Simulation summary

Crystal & Symmetry & System & Theory & Remark & Static k value & measured \\
\hline
Ba2AlNbO6 (barium aluminum niobate) & Fm-3m, No. 225 & uniaxially strained by +1% along [111] & r2SCAN & - & 30 & - \\
AgGaSe2O8 & C2/m & - & r2SCAN+D3(BJ)-ATM & - & 9 & - \\
BaC2 (barium dicarbide) & C2/c, No. 15 & - & r2SCAN & - & 10 & - \\
Sr2Ca2SbBiO & I4mm, No. 107 & uniaxially strained by -2% along [001] & r2SCAN & doubtful & 18 & - \\
Sr4Y3Sc5O16 & Pm, No. 6 & - & PBEsol & - & 21 & - \\
B1 magnesium selenide & - & ε_biax = +4.5% in the (110) plane & PBEsol & - & 28 & - \\
Cs3Br2I & P-3m1, No. 164 & - & PBEsol & - & 6 & - \\
SrZrSi2O7 & C2 & - & PBEsol & - & 12 & - \\
Al3GaSi2O10 & Pnn2, No. 34 & - & r2SCAN & - & 8 & - \\
Ca3Ga2P4 & C2/c, No. 15 & - & r2SCAN & - & 19 & - \\
Li2GeMoN4 & I-4 & - & PBEsol & - & 13 & - \\
Ca2OsO6 & P-3 & on the lattice of Sr2OsO6 & r2SCAN & - & 39 & - \\
Li3NbO4 & I-42m & - & GAM & - & 7 & Li3NbO4 (I-43m): static permittivity 15.8 (polycrystal, microwave dielectric measurement) \\
Rb2Zn2OSe2 & C2/m, No. 12 & uniaxially strained by -2% along [100] & PBEsol & - & 10 & - \\
Sc3AlO6 & R-3, No. 148 & - & r2SCAN & - & 13 & - \\
CdHgZn2S4 & Cm & +0.75% uniaxial strain along [010] & PBEsol & doubtful & 12 & - \\
BaAgBiS3 & P21/m & - & PBEsol & doubtful & 32 & - \\
MgSeO4 & I-4 & +1.5% biaxial strain in the (001) plane & r2SCAN & - & 4 & - \\
RbNaMg2P2 & P4mm, No. 99 & - & PBEsol & doubtful & 14 & - \\
Ba2SiF8 & C2/m, No. 12 & - & r2SCAN+D3(BJ) & - & 6 & - \\
Mg2SnSiN4 & I-42m, No. 121 & uniaxially strained by -3% along [100] & PBEsol & - & 10 & - \\
TlNaS & P4/nmm, No. 129 & - & PBEsol & - & 23 & - \\
ZnIn2GeO6 & R3, No. 146 & - & r2SCAN & - & 15 & - \\
KTaSe2 & P-6m2, No. 187 & - & PBEsol & doubtful & 14 & - \\
ordered Hf0.75Ti0.25O2 & C2/m, No. 12 & ε_biax = -1.6% in the (001) plane & PBEsol & - & 61 & - \\
KTl2TaSe4 & I-42m & - & N12 & - & 16 & - \\
CaGa2TiO6 & R3, No. 146 & - & PBEsol & - & 19 & - \\
HfO2 (hafnium(IV) oxide) & P4_2/nmc, No. 137 & uniaxially strained by -1% along [110] & r2SCAN & - & 94 & unstrained HfO2 (phase not stated): static permittivity 24 \\
NaCa2CsCl6 & R3 & - & r2SCAN & - & 7 & - \\
RbKLi2Se2 & P4mm & - & r2SCAN+D3(BJ) & - & 8 & - \\
Cs2PbGeBr6 & R-3, No. 148 & at 3 GPa & r2SCAN & doubtful & 26 & - \\
KAg3Se2 & P-3m1, No. 164 & - & PBEsol & - & 9 & - \\